- orthorhombic Mg₂PN₃ (#64): DD-PBE0 computed band gap 4.98 eV; vs measured: Mg2PN3 (Cmc21): band gap 5.3 eV (powder, N K-edge X-ray emission and absorption spectroscopy)
- CdVF6 (Fm-3m), spins ferromagnetic: DFT-PBEsol computed band gap 0.00 eV
- tetragonal EuOBr (#129): HSE06+D3(BJ) (remark: doubtful) computed band gap 2.25 eV
- triclinic C₁₄H₁₂Br₄ (#2), at p = 1 GPa: HSE06+D3 computed band gap 3.22 eV
- TiSnS4 (I-4): B3PW91 computed band gap 2.25 eV
- triclinic C₁₅H₁₀O₂ (#2), at p = 3 GPa: HSE06+D3 computed band gap 2.27 eV
- cubic Nb₃Au (#223), uniaxial strain ∥ [001]: +0.75%: rMS-RPBEl computed band gap 0.00 eV; vs measured: unstrained Nb3Au (A15, Pm-3n): band gap 0 eV (a metal, no gap)
- rhombohedral Al₃Ga₄P₆As (#160): GW (G0W0 from HSE06) computed band gap 1.98 eV